Crystal; Symmetry; Method; Calculated SOC-corrected band gap [eV]; lab value
tetragonal Ru₃Ta₂Hf; P4/mmm, no. 123; r²SCAN; 0.00; -
rhombohedral AgCuPtPd; R3m, no. 160; r²SCAN; 0.00; -
monoclinic Os₃PbBa₂O₁₂; Cm, no. 8; r²SCAN; 0.00; -
orthorhombic SnAu₆Sb₂; Fdd2, no. 43; r²SCAN; 0.00; -
tetragonal Ir₃MnY₂Si₄; P4̄m2, no. 115; r²SCAN; 0.00; -
monoclinic Pu₄NaO₁₂; C2/m, no. 12; r²SCAN; 0.00; -
tetragonal AuIr₃Sr₂Sb₄; P4̄m2, no. 115; HSE06; 0.00; -
monoclinic Pt₃P₂; C2/c, no. 15; HSE06; 0.00; -
hexagonal PtNiSr; P6₃/mmc, no. 194; r²SCAN; 0.00; -
orthorhombic SnHgSe; Cmcm, no. 63; HSE06; 0.00; -
Ti2Ta2Co; I4/mmm; r²SCAN; 0.00; -
monoclinic Ir₂Y₃Ge₄; C2/m, no. 12; r²SCAN; 0.00; -
Pt6InBi; P4/mmm; HSE06; 0.00; -
HfTiRuIr; F-43m; r²SCAN; 0.00; -
rhombohedral Ga₃Ir₂Li₃; R3m, no. 160; r²SCAN; 0.00; -
monoclinic Sn₃PtCa₃; C2/m, no. 12; r²SCAN; 0.00; -
Cu2InSe3; Cc; HSE06; 0.00; -
cubic TlSr; Pm3̄m, no. 221; r²SCAN; 0.00; -
orthorhombic InCu₂Pt₅; Pbam, no. 55; r²SCAN; 0.00; -
orthorhombic In₃BiTe₄; Immm, no. 71; r²SCAN+rVV10; 0.00; -
orthorhombic WHfO₄; Cmmm, no. 65; r²SCAN+U; 1.30; -
hexagonal TaSnS₂; P6̄m2, no. 187; r²SCAN; 0.00; TaSnS2 (P63/mmc): band gap = 0 eV (a metal, no gap)
hexagonal Zn₃Pt₂Ca; P6/mmm, no. 191; r²SCAN; 0.00; -
monoclinic TiAgTe₃; P2₁/m, no. 11; r²SCAN+rVV10; 0.00; -
tetragonal CuRhSrSb₂; P4/nmm, no. 129; HSE06; 0.00; -
mitrofanovite Pt3Te4; R-3m; HSE06; 0.00; band gap = 0 eV (trigonal layered mitrofanovite, metallic, no gap)
Rb4SrU3O12; Im-3m; r²SCAN; 1.70; -
BaAgAu2In; I-4m2; r²SCAN; 0.00; -
trigonal AuIr₂Mg₆; P3̄m1, no. 164; r²SCAN; 0.00; -
tetragonal Ba₃As₂; I4̄2d, no. 122; HSE06; 0.51; -
W2MoMn3B4; Amm2; r²SCAN; 0.00; -
V2Co3Ir3; Pmmm; r²SCAN; 0.00; -